DFT results

Fe (space group #139) was studied in DFT (LDA) (remark: doubtful), where its atomic volume equals 9.7 A^3/atom. When Fe (Im-3m) is measured, the volume is 11.64 Å³/atom (10 K, diffraction). CuAlO$_{2}$ (space group #99) was studied in DFT-PBE, where its atomic volume equals 10.9 A^3/atom. As measured, CuAlO2 (R-3m) has a volume of 10.04 Å³/atom (diffraction). Within DFT-PBE, ZrW$_{2}$N$_{3}$ (space group #164) is found to have an atomic volume of 10.8 A^3/atom. Within DFT-PBEsol, FePdAgIn (space group F-43m) (at 8 GPa) is found to have an atomic volume of 15.1 A^3/atom. Within optB88-vdW, ScHgInC$_{2}$ (space group #115) is found to have an atomic volume of 18.3 A^3/atom. Within GFN1-xTB (tight binding), AlB$_{5}$N$_{6}$ (space group #189) is found to have an atomic volume of 10.3 A^3/atom. SnPtSe4 (space group P-3m1) was studied in optB88-vdW, where its atomic volume equals 24.3 A^3/atom. MoCrN (space group #129) was studied in DFT-PBE, where its atomic volume equals 10.7 A^3/atom. Within EAM (force field), TaWCo$_{6}$ (space group #123) is found to have an atomic volume of 12.3 A^3/atom. Ti$_{4}$Nb$_{2}$C$_{3}$N$_{3}$ (space group #6) (+0.8% biaxial strain in the (001) plane) was studied in DFT-PBEsol, where its atomic volume equals 10.1 A^3/atom. Co3CuBi8 (space group R-3) was studied in DFT-PBE, where its atomic volume equals 24.0 A^3/atom. Rb$_{2}$KVF$_{6}$ (space group #225) was studied in PET-OMat-S (machine-learned potential), where its atomic volume equals 18.6 A^3/atom. Experimentally, Rb2KVF6 (Fm-3m) has a volume of 17.36 Å³/atom (diffraction). Within PET-OMat-S (machine-learned potential), MgCu2-type ScNi$_{2}$ is found to have an atomic volume of 13.7 A^3/atom. In experiments on ScNi2 (Fd-3m), the volume is 13.84 Å³/atom (diffraction). KCuH$_{3}$ (space group #140) (-1.5% biaxial strain in the (001) plane) was studied in DFT-PBE, where its atomic volume equals 11.9 A^3/atom. ordered Sb$_{2}$S$_{1.5}$Se$_{1.5}$ (space group #6) (+2.4% biaxial strain in the (001) plane) was studied in PET-OMAD-S+D3(BJ) (machine-learned potential), where its atomic volume equals 23.8 A^3/atom. Within PBE+D3(BJ), orthorhombic Bi2Se3 (space group Pnma) is found to have an atomic volume of 27.5 A^3/atom. Experimentally, Bi2Se3 (Pnma) has a volume of 28.11 Å³/atom (diffraction). ordered NiGa$_{0.5}$Al$_{0.5}$ (space group #123) (-2% biaxial strain in the (110) plane) was studied in PET-MAD-S 1.6 (machine-learned potential), where its atomic volume equals 11.7 A^3/atom. Within GFN1-xTB (tight binding), TiN (-2.4% uniaxial strain along [111]) is found to have an atomic volume of 9.1 A^3/atom. Experimentally, unstrained TiN (Fm-3m) has a volume of 9.49 Å³/atom (diffraction). Within DFT-PBEsol, Cu2CdSnO4 (space group P-3m1) (+2.4% biaxial strain in the (0001) plane) is found to have an atomic volume of 14.9 A^3/atom. Within SevenNet-l3i5+D3(BJ) (machine-learned potential), YTaBr$_{7}$F (space group #1) is found to have an atomic volume of 31.5 A^3/atom. LuCu2InO4 (space group P-3m1) was studied in r2SCAN+D3(BJ), where its atomic volume equals 13.9 A^3/atom. GaAl$_{6}$As$_{5}$Sb$_{2}$ (space group #160) (-0.8% biaxial strain in the (0001) plane) was studied in PET-OMat-S (machine-learned potential), where its atomic volume equals 25.1 A^3/atom. Within DFT-PBEsol, ScAlO$_{3}$ (space group #12) (+4.5% biaxial strain in the (001) plane) is found to have an atomic volume of 12.0 A^3/atom. As measured, unstrained ScAlO3 (Pnma) has a volume of 9.30 Å³/atom (283 K, diffraction). Within PBE+U, Li$_{6}$Ti$_{2}$CrF$_{18}$ (space group #164) is found to have an atomic volume of 11.1 A^3/atom. Within PET-MAD-S 1.6 (machine-learned potential), ordered Si$_{2.5}$Ge$_{0.5}$N$_{4}$ (space group #6) is found to have an atomic volume of 10.7 A^3/atom. Within DFT-PBEsol, CoPd$_{2}$NiGe$_{4}$ (space group #6) (-1% biaxial strain in the (001) plane) is found to have an atomic volume of 14.3 A^3/atom. Ge$_{2}$SiC (space group #187) (at 2 GPa) was studied in DFT (LDA) (remark: doubtful: it relaxed to a cell whose proportions differ from the given one's by over 8%), where its atomic volume equals 16.6 A^3/atom. Within DFT-PBEsol, PrNi$_{2}$B$_{2}$C (space group #139) (+1.2% biaxial strain in the (110) plane) is found to have an atomic volume of 11.0 A^3/atom. Within DFT-PBE, ordered Mg$_{0.75}$Zn$_{0.25}$F$_{2}$ (space group #65) is found to have an atomic volume of 11.8 A^3/atom. Within DFT-PBEsol, Sr$_{2}$OI$_{2}$ (space group #65) is found to have an atomic volume of 29.8 A^3/atom. In experiments on Sr2OI2 (Ibam), the volume is 31.09 Å³/atom (173 K, diffraction). Within DFT (LDA), CsBiO$_{2}$ (space group #99) is found to have an atomic volume of 21.4 A^3/atom. Within DFT-PBE, MoReS$_{2}$Te$_{2}$ (space group #44) (+3% biaxial strain in the (001) plane) is found to have an atomic volume of 22.7 A^3/atom.